DFT results

ReSTe (P-3m1) by rev-vdW-DF2 -> calculated energy band gap 0.00 eV
delta-MoN (P63mc), -1% biaxial strain in the (0001) plane by DFT (PBEsol) -> a 5.625 Å, c-axis lattice parameter 5.665 Å, density 9.412 g/cc, mean distance to the closest neighbouring atom 2.130 Å, shortest N–neighbor distance in the first coordination shell 2.116 Å, maximum first-shell bond length around nitrogen 2.195 Å; vs expt.: unstrained MoN (hexagonal): density = 9.18 g/cm³ (theoretical (full) density); unstrained MoN (hexagonal, P63mc): a = 5.725, c = 5.608 Å (superstructure cell with doubled axes)
Sr3Ti2ZrO9 (P4/mmm), at 8 GPa by DFT (PBE) -> change in cell volume -4.401 %
Co (Fm-3m), spins alternating (001) planes by DFT (PBE) -> net magnetic moment μ 0.00 Bohr magnetons per atom; vs expt.: Co (fcc, Fm-3m): saturation moment per atom = 1.7 μB (approximate value)
ordered VS0.5Se1.5 (P3m1), on the lattice of Nb2SSe3 by DFT (LDA) -> density of electronic states g(E) within roughly 0.2 eV on either side of the Fermi level 0.747 states/eV per atom, spin polarization near the Fermi level -37.25 %, largest local spin magnetic moment μ_spin 0.721 Bohr magnetons
GaSe, sheet, +2.4% biaxial strain in its plane by DFT (PBE) -> strain-induced change in total energy 8.436 meV per atom, average in-plane stress σ_2D (+ tensile, − compressive) 1.850 N/m
ordered AlP0.5As0.5 (Pmn2_1) by DFT (r2SCAN) -> polycrystalline shear modulus in the Voigt-Reuss-Hill approximation 48.66 GPa, VRH Young's modulus 122.3 GPa, isotropic Poisson ratio (VRH) 0.256, hardness (Vickers, empirical estimate) 7.348 GPa, polycrystalline longitudinal elastic wave velocity v_l 6.957 km/s
rock-salt LaAs (Fm-3m), at 3 GPa by PET-OMat-S (machine-learned potential) (remark: without LO-TO splitting) -> ω_max(Γ) 124 1/cm
Pb4SnS3Se2 (I4mm), -0.5% uniaxial strain along [100] by PET-OMat-S (machine-learned potential) -> strain-induced change in total energy 0.084 meV per atom, σ_uniaxial (tensile > 0) -0.209 GPa
Ti3W3SiGe2 (P-62m) by DFT (PBE) -> volume per atom 15.6 Å³ per atom
W2SSe3 (P-6m2), -2% uniaxial strain along [11-20] by PBE+D3(BJ) -> calculated energy band gap 0.54 eV
MnVAs2Br2 (Pm) by DFT (PBEsol) -> a 5.763 Å, unit-cell edge length b 3.445 Å, c-axis lattice parameter 6.080 Å, density 5.717 g/cc, mean distance to the closest neighbouring atom 2.438 Å, ∠(a, c) of the conventional cell 90.40 degrees
Ga2Al2SnO8 (C2/m) by revPBE -> electron band mass 0.31 mₑ
GeSi5 (C2/m), -1.5% uniaxial strain along [001], other dimensions held by Tersoff (force field) -> strain-induced change in total energy 2.707 meV per atom, σ_uniaxial (tensile > 0) -2.854 GPa
TiFeO2F2 (C2/c) by PBE+U -> volume per atom 11.9 Å³ per atom
PdCoTe2Se2 (P2/m) by DFT (PBEsol) -> density of electronic states g(E) within roughly 0.2 eV on either side of the Fermi level 0.376 states/eV per atom
Ti (Fm-3m) by LAK -> stiffness matrix element C44 72.27 GPa, intraband plasma frequency ω_p (isotropic average) 5.111 eV, orientationally averaged ρλ figure of merit 6.918 10⁻¹⁶ Ω m², isotropic Poisson ratio (VRH) 0.320, polycrystalline longitudinal elastic wave velocity v_l 6.176 km/s, polycrystalline transverse sound velocity 3.178 km/s; vs expt.: Ti (P63/mmc): plasma energy = 2.52 eV (Drude fit by eye to infrared optical constants), Poisson's ratio = 0.32 (298 K), longitudinal speed of sound = 6.07 km/s (polycrystal, 295 K), transverse speed of sound = 3.1 km/s (iodide titanium crystal bar)
TiVGe2Si2 (F222), -1.6% uniaxial strain along [100] by PET-OMAD-S (machine-learned potential) -> strain-induced change in total energy 3.009 meV per atom, σ_uniaxial (tensile > 0) -4.429 GPa
SrLaScO4 (I4mm) by SevenNet-0+D3(BJ) (machine-learned potential) -> volume per atom 14.6 Å³ per atom
GdGa2AlO6 (Cm) by SevenNet-l3i5 (machine-learned potential) (remark: without LO-TO splitting) -> ω_max(Γ) 766 1/cm
ZrPtSi (F-43m) by DFT (PBEsol) -> volume per atom 18.7 Å³ per atom; vs expt.: ZrPtSi (Pnma): volume = 16.17 Å³/atom (295 K, diffraction)
TiSi4C5 (R3m), at 4 GPa by DFT (LDA) -> change in cell volume -1.755 %
BaPbZr2O6 (Pmm2) by DFT (LDA) -> a 4.118 Å, unit-cell edge length b 8.226 Å, c-axis lattice parameter 4.158 Å, density 7.345 g/cc, maximum first-shell bond length around barium 3.109 Å
ScInYN3 (P-3m1) by DFT (PBE) -> stiffness matrix element C13 83.61 GPa, stiffness matrix element C33 335.2 GPa, stiffness matrix element C44 94.52 GPa, isotropic Poisson ratio (VRH) 0.239, polycrystalline longitudinal elastic wave velocity v_l 7.130 km/s, polycrystalline transverse sound velocity 4.175 km/s
ordered Ga0.75Al0.25 (P4/mmm) by PET-OMAD-S (machine-learned potential) -> lowest optical phonon frequency at Γ (imaginary shown as negative) 38.67 1/cm
LuAlHfO5 (Amm2) by HSE06@PBE -> calculated min. direct gap 5.646 eV
BaNiSnTe4 (I-4), +1.5% biaxial strain in the (001) plane, other dimensions held by DFT (PBE) -> density of electronic states g(E) within roughly 0.2 eV on either side of the Fermi level 0.430 states/eV per atom, strain-induced change in total energy 2.335 meV per atom, average in-plane stress (tensile positive) 0.785 GPa
VNbO4 (Cmmm), -1.2% uniaxial strain along [100] by DFT (PBEsol) -> a 6.490 Å, unit-cell edge length b 6.652 Å, c-axis lattice parameter 2.973 Å, density 5.379 g/cc, mean distance to the closest neighbouring atom 1.966 Å, shortest Nb–neighbor distance in the first coordination shell 1.976 Å
Sn3Si2GeO12 (P2) by DFT (PBE) -> electron band mass 0.43 mₑ
ordered SnS1.5Se0.5 (Imm2), -1.2% uniaxial strain along [100] by DFT (r2SCAN) -> electron band mass 0.39 mₑ
SrZnMnF7 (C2) by PBE+U -> ΔE_f -3.13 eV/atom
TiNbSi4 (F222) by DFT (PBEsol) -> maximum first-shell bond length around titanium 3.206 Å